DFT results

Task: estimate the r²SCAN result for Tl2GeSe3 in P-1.
Answer: calculated widest DOS gap near the Fermi level E_F 1.399 eV and calculated electronic gap between occupied and empty levels 1.399 eV
Measurements on Tl2GeSe3 (P-1) find a band gap of 1.7 eV (triclinic).

Task: estimate the r2SCAN0 result for neutral S_Se (site 4 of 5) in Pt5S4Se5Te in P3m1 (45-atom host supercell) (remark: doubtful).
Answer: calculated widest DOS gap near the Fermi level E_F 1.026 eV and calculated electronic gap between occupied and empty levels 1.026 eV

Q: What does HSE give for Se_Bi in eulytine-type Bi4Ge3O12 (substituted fraction x = 1/8)?
A: The calculated widest DOS gap near the Fermi level E_F is 4.321 eV and the calculated electronic gap between occupied and empty levels is 0.000 eV.
Measurements on undoped Bi4Ge3O12 (eulytite, I-43d) find a band gap of 4.1 eV (298 K, approximate).

Q: What does GGA-PBEsol give for LiRhSe2 in P-3m1?
A: The calculated widest DOS gap near the Fermi level E_F is 0.427 eV and the calculated electronic gap between occupied and empty levels is 0.427 eV.

Q: What does HSE give for skippenite (Bi2Se2Te)?
A: The calculated widest DOS gap near the Fermi level E_F is 1.273 eV and the calculated electronic gap between occupied and empty levels is 1.273 eV.
Measurements on Bi2Se2Te (alloy, R-3m) find a band gap of 0.25 eV (ARPES at 10-80 K).

Q: What does CAM-B3LYP give for clinopyroxene CoGeO3?
A: The calculated widest DOS gap near the Fermi level E_F is 6.306 eV, the calculated electronic gap between occupied and empty levels is 6.306 eV and the maximum spin magnetic moment on a single atom is 2.703 Bohr magnetons.
In experiments on it, the ordered moment is 4.39 μB (single crystal, for Co, 3 K, single-crystal neutron diffraction).

Q: What does HSE give for Ti substituting for Sc (site 3 of 4) in Sc4GaAl2N7 in Cm (1 in 12)?
A: The calculated widest DOS gap near the Fermi level E_F is 1.583 eV and the calculated electronic gap between occupied and empty levels is 0.000 eV.

Q: What does HSE06+D3(BJ) give for a neutral S vacancy (site 5 of 6) in HfSn3S6Se2 in Pm (24-atom cell)?
A: The calculated widest DOS gap near the Fermi level E_F is 1.062 eV and the calculated electronic gap between occupied and empty levels is 1.062 eV.

Q: What does DD-PBE0 give for Cd_Mn in MnZn2WO6 in R3 (substituted fraction x = 1/4) (remark: not the ground state)?
A: The calculated widest DOS gap near the Fermi level E_F is 2.366 eV, the calculated electronic gap between occupied and empty levels is 2.366 eV, the total spin moment per cell is 15 Bohr magnetons and the maximum spin magnetic moment on a single atom is 4.275 Bohr magnetons.

Q: What does LC-ωPBE give for Ta substituting for Se (site 2 of 2) in gamma-InSe in R3m (1 in 14) (remark: doubtful)?
A: The calculated widest DOS gap near the Fermi level E_F is 5.131 eV and the calculated electronic gap between occupied and empty levels is 5.131 eV.
In experiments on undoped InSe (γ, R3m), the band gap is 1.25 eV (single crystal, 298 K, PL peak energy, exfoliated multilayer flake about 20 nm thick, photoluminescence).

Task: estimate the HSE result for Au_Ag in orthorhombic AgAlO2 (substituted fraction x = 1/8).
Answer: calculated widest DOS gap near the Fermi level E_F 2.328 eV and calculated electronic gap between occupied and empty levels 2.328 eV
In experiments on undoped AgAlO2 (Pna21), the band gap is 2.95 eV (powder).

Q: What does HSE give for Si substituting for Ge (site 2 of 2) in CdZnGe2As4 in I-4 (1 in 8)?
A: The calculated widest DOS gap near the Fermi level E_F is 0.851 eV and the calculated electronic gap between occupied and empty levels is 0.851 eV.